With r²SCAN, we obtain for TaPd₂ in Immm, #71 a density of states within about 0.2 eV of the Fermi energy of 0.557 states/eV per atom, a Fermi velocity averaged over the Fermi surface of 5.362 10⁵ m/s, a polarization-averaged intraband plasma energy of 5.488 eV and a ρ0λ averaged over transport directions of 9.773 10⁻¹⁶ Ω m².

Calculations on CrLi₈ in I4/mmm, #139 with PBEsol yield an E_form of 0.21 eV per atom.

With EAM (force field), we obtain for Mg2AuAg in Fm-3m (started as I4/mmm) an energy relative to the Fm-3m phase of 0.00 meV atom⁻¹.

With OFR2, we obtain for RuMoSi4C6 in P3m1 an E_form of 0.09 eV per atom.

Calculations on Ca₂Pd₃Ag in R-3m, #166 with PBEsol yield an incompressibility of 99 GPa.

With PBEsol, we obtain for BaSr₂TiSn₂O₉ in P3m1, #156 (remark: without LO-TO splitting) a highest phonon wavenumber at q = 0 (without LO–TO splitting) of 792 1/cm.

Calculations on 1T-PdSe₂ in P-3m1, #164 with HSE06 yield a density of states within about 0.2 eV of the Fermi energy of 0.291 states/eV per atom and a Fermi velocity averaged over the Fermi surface of 5.508 10⁵ m/s.

In the lab, unstrained PbS0.5Se0.5 (alloy, Fm-3m) shows a band gap of 0.33 eV (300 K). Calculations on Pb₂SSe in C2/m, #12 (-3% biaxial strain in the (001) plane) with HSE06 yield a computed energy band gap of 0.20 eV.

Calculations on HfFeNiSi₂ in I-4m2, #119 with PBEsol yield a V/N of 13.2 A^3/atom.

With r2SCAN+D3(BJ)-ATM, we obtain for SrCdBiF in P4/nmm (+2% uniaxial strain along [110], other dimensions held) a strain energy per atom of 2.124 meV atom⁻¹ and a uniaxial normal stress (compression negative) of 1.365 GPa.

With SevenNet-0 (machine-learned potential), we obtain for AgCdSeF in P4/nmm, #129 an E_form of -0.88 eV per atom.

Calculations on Al₃P₂As in Imm2, #44 (+0.5% biaxial strain in the (100) plane) with r²SCAN yield a V/N of 21.4 A^3/atom.

With r²SCAN, we obtain for MgZn₂WN₄ in I-42m, #121 (remark: doubtful) a harmonic average of the effective mass of holes over crystal directions of 0.877 mₑ.

Calculations on TiTaCr₄ in F-43m, #216 (+1% biaxial strain in the (110) plane) with r²SCAN yield a ρ of 8.910 g/cc, an average distance from each atom to its closest neighbor of 2.555 Å, a minimum first-shell distance around Ti of 2.829 Å, a maximum first-shell bond length around titanium of 2.996 Å and a strain along the (110) plane normal of -0.940 %.

With LDA, we obtain for GePTe₃ in R-3, #148 (+3% biaxial strain in the (0001) plane) a strain energy per atom of 11.82 meV atom⁻¹ and a mean in-plane stress (negative in compression) of 2.418 GPa.

With MS-B86bl, we obtain for Zr₂TiC₃ in Immm, #71 an E_form of -0.86 eV per atom.

Measurements on unstrained Ge (Fd-3m) find a highest zone-centre phonon of 301 cm⁻¹ (Raman spectroscopy). Calculations on 4H-Ge (-2.4% uniaxial strain along [11-20]) with HSE06 (remark: without LO-TO splitting) yield a highest phonon wavenumber at q = 0 (without LO–TO splitting) of 309 1/cm.

Calculations on RbCsZn₂AsP in C2/m, #12 with LDA (remark: doubtful: it includes the strain energy of another functional's geometry) yield an E_form of -0.42 eV per atom.

Calculations on YbHgSn in P6₃mc, #186 (-1% biaxial strain in the (0001) plane) with PBEsol yield a lowest zone-center optical phonon frequency (negative if imaginary) of 56.16 1/cm.

Calculations on Sn₂O₃ in P2₁/c, #14 (on the lattice of Pb2O3) with PBEsol yield a static εr of 22.0.

With r²SCAN, we obtain for SrMgO₂ in P4/nmm, #129 (remark: doubtful: two programs disagree under PBEsol) a lowest zone-center optical phonon frequency (negative if imaginary) of 82.22 1/cm.

Calculations on GaAlO₃ in R3m, #160 (at 1.5 GPa) with HSE06+BSE yield a n_BSE(589 nm) of 1.920.

Calculations on K₂MnCl₄Br₂ in I4/mmm, #139 (-1.2% biaxial strain in the (001) plane) with r2SCAN+SOC yield a computed energy band gap of 0.73 eV.

Calculations on Ta2WAl3 in R-3m with PBEsol (remark: without LO-TO splitting) yield a highest phonon wavenumber at q = 0 (without LO–TO splitting) of 568 1/cm.

Calculations on YIr₂Sn in I4/mmm, #139 with LDA yield a density of states within about 0.2 eV of the Fermi energy of 0.234 states/eV per atom and a Fermi velocity averaged over the Fermi surface of 8.563 10⁵ m/s.

Calculations on VIn₃O₄Cl₄ in Fmm2, #42 with rev-vdW-DF2+U yield an average electron effective mass of 0.40 mₑ.

Calculations on Co₄Sb₃AsS₄ in P1, #1 with PET-OMat-S+D3(BJ) (machine-learned potential) yield a speed of sound (shear waves, polycrystal) of 3.501 km s⁻¹ and a Debye temperature ΘD from the average sound velocity of 462.6 K.

Calculations on HfNb₂N in P4/nmm, #129 with PBEsol yield a density of states within about 0.2 eV of the Fermi energy of 0.790 states/eV per atom, a G_VRH of 64.81 GPa, an E_VRH of 176.3 GPa, a second-order elastic constant C11 of 290.0 GPa, a second-order elastic constant C12 of 166.6 GPa and a second-order elastic constant C13 of 163.3 GPa.

Calculations on PbTiO3 in P21/m with HSE06 yield a computed minimum direct band gap of 4.189 eV.

With HSE06, we obtain for Ni2AuAl in P4/mmm (remark: without LO-TO splitting) a highest phonon wavenumber at q = 0 (without LO–TO splitting) of 269 1/cm.

With PBEsol, we obtain for Hf₂Ir in I4/mmm, #139 a ρ0λ averaged over transport directions of 12.98 10⁻¹⁶ Ω m², a ρλ perpendicular to the c-axis of 14.43 10⁻¹⁶ Ω m², a product of resistivity and electron mean free path along the c direction of 10.82 10⁻¹⁶ Ω m², a VRH Poisson's ratio of 0.346, a longitudinal wave velocity of the polycrystalline aggregate of 3.912 km s⁻¹ and a speed of sound (shear waves, polycrystal) of 1.898 km s⁻¹.

Calculations on Cd4S3Se in I4/mmm with r2SCAN+SOC yield a V/N of 20.9 A^3/atom.